DFT results

- ordered Na<sub>2</sub>Se<sub>0.75</sub>S<sub>0.25</sub> (Pm-3m): HSE (remark: doubtful: it includes the strain energy of another functional's geometry) alloy formation enthalpy from the Fm-3m parent compounds Na<sub>2</sub>Se and Na<sub>2</sub>S 3.174 meV atom⁻¹
- CsErS2 (R-3m), -2.4% biaxial strain in the (0001) plane: r²SCAN wavenumber of the lowest-lying optical phonon at the Brillouin zone centre (negative if imaginary) 57.65 1/cm
- AlErO<sub>3</sub> (R-3c): GGA-PBEsol average volume per atom 10.0 Å^3/atom
- ordered Cd<sub>0.25</sub>Hg<sub>0.5</sub>Zn<sub>0.25</sub>S<sub>0.25</sub>Te<sub>0.75</sub> (Amm2): PET-OMat-S (machine-learned potential) polycrystalline shear wave velocity 1.464 km/s, Debye temperature derived from elastic moduli 153.6 K
- RbK2Cu3AsP (R3m): GGA-PBEsol v<sub>L</sub> (polycrystal) 3.458 km/s, polycrystalline shear wave velocity 1.915 km/s, Debye temperature derived from elastic moduli 221.1 K
- ordered In<sub>0.5</sub>Ga<sub>0.5</sub>P<sub>0.5</sub>Sb<sub>0.5</sub> (Pmm2), +2% (100) biaxial strain: PET-OMat-S (machine-learned potential) average volume per atom 28.9 Å^3/atom
- rock-salt BaO, P = 8 GPa: AFQMC average volume per atom 19.5 Å^3/atom
- Ni<sub>2</sub>PdHfGe<sub>2</sub> (P4mm): revTPSS DOS within ~0.2 eV of E<sub>F</sub> 1.022 states/eV per atom
- Mo<sub>3</sub>Ta<sub>2</sub>Nb (Cmm2): GGA-PBEsol bulk elastic modulus 235 GPa
- BaGeO (R-3m), lattice parameters set to BaGeF values: vdW-DF-cx DOS within ~0.2 eV of E<sub>F</sub> 0.346 states/eV per atom
- C<sub>3</sub>IN (P2<sub>1</sub>/m), P = 3 GPa: LDA (remark: without LO-TO splitting) ω<sub>max</sub>(Γ) 2283 1/cm
- Cu<sub>2</sub>AsTe (P-6m2): MACE-MPA-0 (machine-learned potential) average volume per atom 18.5 Å^3/atom
- Zn<sub>3</sub>Pb<sub>3</sub>Te<sub>5</sub>Se (Cm): optB88-vdW direction-averaged hole mass m<sub>h</sub> (harmonic mean) 0.258 m_0
- AlHf<sub>2</sub>O (P6<sub>3</sub>/mmc): HSE (remark: doubtful: it includes the strain energy of another functional's geometry) E<sub>f</sub> -1.34 eV per atom
- In6AlP5As2 (R3m): PET-OMat-S (machine-learned potential) wavenumber of the lowest-lying optical phonon at the Brillouin zone centre (negative if imaginary) 28.87 1/cm, κ<sub>l</sub>,avg (300 K) 23.79 W/m·K, κ<sub>L</sub> perpendicular to c at 300 K 26.30 W/m·K, lattice thermal conductivity in the c direction at 300 K 18.76 W/m·K, average lattice thermal conductivity of the isotopically pure crystal at 300 K 23.86 W/m·K
- SnScAgO<sub>4</sub> (I-4): r²SCAN electron effective mass 0.55 m_0
- W<sub>2</sub>V<sub>2</sub>CN (I-4m2): r²SCAN ρ<sub>ph</sub>(300 K) in the ab plane 25.28 μΩ·cm, 300 K lattice-scattering resistivity along c 30.23 μΩ·cm, electron-phonon coupling constant λ 0.482, mean free path of electrons at 300 K 4.441 nm
- BaSrCaAs2 (Cmc21): GGA-PBEsol E<sub>f</sub> -1.15 eV per atom
- AlAgAu<sub>2</sub> (P4/mmm), lattice parameters set to Au<sub>2</sub>AgZn values: HSE12s computed band gap 0.00 eV
- CF<sub>5</sub>NS<sub>2</sub> (P-1): rVV10 average volume per atom 14.7 Å^3/atom; vs experiment: volume 15.72 Å³/atom (diffraction)
- ordered Ge<sub>0.5</sub>Si<sub>0.5</sub>C (P-4m2), +2.4% biaxial strain in (001), no Poisson relaxation: GGA-PBEsol computed band gap 1.54 eV
- ordered In<sub>0.8</sub>Al<sub>0.2</sub>P<sub>0.2</sub>As<sub>0.8</sub> (Imm2): HSE average volume per atom 26.7 Å^3/atom
- KSeO<sub>4</sub> (P-1): GGA-PBEsol Debye temperature derived from elastic moduli 221.1 K
- YLu<sub>3</sub>O (Pm-3m), P = 0.5 GPa: HSE average volume per atom 23.1 Å^3/atom
- IrV<sub>3</sub>GeSi<sub>3</sub> (R3): r²SCAN+rVV10 DOS within ~0.2 eV of E<sub>F</sub> 0.620 states/eV per atom
- Ca<sub>4</sub>SeSF<sub>4</sub> (Cmmm): r²SCAN average volume per atom 17.0 Å^3/atom
- Zn2AsBr (I-42d): r²SCAN+rVV10 E<sub>f</sub> -0.56 eV per atom
- CuGa3As2Se2 (P-4m2): PET-MAD-S 1.6 (machine-learned potential) (remark: without LO-TO splitting) ω<sub>max</sub>(Γ) 269 1/cm
- ordered In<sub>0.8</sub>Al<sub>0.2</sub>As<sub>0.6</sub>Sb<sub>0.4</sub> (R3m), +1.5% biaxial strain in (0001), no Poisson relaxation: GGA-PBEsol (remark: without LO-TO splitting) ω<sub>max</sub>(Γ) 298 1/cm
- CuAgLaY (F-43m): LDA E<sub>f</sub> -0.18 eV per atom
- Zn<sub>3</sub>CaS<sub>2</sub>Se<sub>2</sub> (R3m): r²SCAN wavenumber of the lowest-lying optical phonon at the Brillouin zone centre (negative if imaginary) 13.91 1/cm, mean electronic dielectric constant ε<sub>∞</sub> 5.366, directionally averaged long-wavelength refractive index 2.316
- Cs3RbN6Cl2 (P4): r²SCAN E<sub>f</sub> -0.87 eV per atom